With PBEsol, we obtain for Mo1 N3 Sc1 [Pmc2₁] a computed band gap of 0.83 eV. With HSE06, we obtain for S2 Se1 Te1 W2 [Cm] (+0.5% uniaxial strain along [001]) a computed band gap of 0.85 eV. Experimentally, unstrained V2O5 (orthorhombic, Pmmn) has an optical gap of 2.2 eV (single crystal, optical absorption edge). Calculations on alpha-V₂O₅ (-3% biaxial strain in the (100) plane) with PBEsol+DMFT yield a computed band gap of 2.66 eV. Calculations on Ru5 Si4 W1 [P4/mmm] with HSE06 yield a computed band gap of 0.00 eV. Calculations on W2Mo2Ir3Pt [Cmm2] with HISS+SOC yield a computed band gap of 0.00 eV. Calculations on Au1 In1 O2 [R3̄m] with WC yield a computed band gap of 0.00 eV. Experimentally, GeO2 (P42/mnm) has a band gap of 4.68 eV (rutile, 10 K, optical absorption). Calculations on argutite (GeO₂) with QSGW yield a computed band gap of 5.45 eV. With AM05, we obtain for Cd6 S3 Se1 Te2 [C2] (+3.6% shear strain between [100] and [010]) a computed band gap of 0.49 eV. With r²SCAN, we obtain for Ge1 O4 Ti1 [I4̄m2] a computed band gap of 2.83 eV. With LDA, we obtain for L10 IrMn [P4/mmm] (+1.5% uniaxial strain along [001]) a computed band gap of 0.00 eV. In the lab, CeO2 (Fm-3m) shows a band gap of 3.2 eV (bulk). Calculations on ceria (CeO₂) [Fm3̄m] with HSEsol yield a computed band gap of 3.57 eV. With PBEsol, we obtain for Bi1 Cs1 F6 Rb2 [R3] (-1% biaxial strain in the (0001) plane) a computed band gap of 4.90 eV. With HISS, we obtain for Nb11Os [Immm] (at 6 GPa) a computed band gap of 0.00 eV. With HSE06, we obtain for Ca4 Ge1 Te5 [I4] a computed band gap of 2.47 eV. With HSE03, we obtain for LaBiFeAlO6 [R3] (remark: not the ground state) a computed band gap of 2.86 eV. With HSE06, we obtain for Nb1 O3 Sr1 [Imma] a computed band gap of 0.00 eV. Calculations on Co3NiSi8 [Pm-3m] (+4.5% biaxial strain in the (110) plane) with WC yield a computed band gap of 0.00 eV. With optB86b-vdW, we obtain for NbPd4 [I4/m] a computed band gap of 0.00 eV. Calculations on O8 P1 Sr3 V1 [R3m] with HISS yield a computed band gap of 6.54 eV. Calculations on ordered Cs₀.₅Rb₀.₅Se [Pmc2₁] with DD-RSH-CAM yield a computed band gap of 3.17 eV. With BEEF-vdW, we obtain for Al1 Ca2 Sn3 [Cm] (on the lattice of Ca2Ga3Al) a computed band gap of 0.00 eV. With vdW-DF3-opt2, we obtain for ordered Hf₀.₅Ti₁.₅Ge [I4mm] a computed band gap of 0.00 eV. Calculations on Au2 B2 C1 La1 [I4/mmm] with HSE06 yield a computed band gap of 0.00 eV. Calculations on Ru1 Zn3 [Pmmm] with PBEsol yield a computed band gap of 0.00 eV. With r²SCAN, we obtain for K1 Na1 O6 Ta2 [Fm3̄m] (-4.5% biaxial strain in the (001) plane, other dimensions held) a computed band gap of 2.86 eV. Calculations on ordered In₀.₅Ga₀.₅S [C2/c] with evGW0@PBEsol yield a computed band gap of 1.01 eV. Calculations on Se1 Te2 [R3m] (-3% biaxial strain in the (0001) plane, other dimensions held) with rev-vdW-DF2 yield a computed band gap of 0.29 eV. With r²SCAN, we obtain for ordered Si₀.₅Sn₀.₂₅Ge₀.₂₅ [Cc] (+2% uniaxial strain along [001]) a computed band gap of 0.69 eV. Calculations on Ti5 W1 Zn2 [I4/mmm] with r2SCAN+SOC yield a computed band gap of 0.00 eV. Calculations on ordered Na₀.₅K₀.₅Br [Fm3̄m] with HSE06 yield a computed band gap of 4.40 eV. Calculations on Pd2 Pt1 Sc2 Zr1 [Immm] with BEEF-vdW yield a computed band gap of 0.00 eV. Calculations on N6 Ti1 Zr5 [P3̄m1] with PBEsol+DMFT yield a computed band gap of 0.00 eV.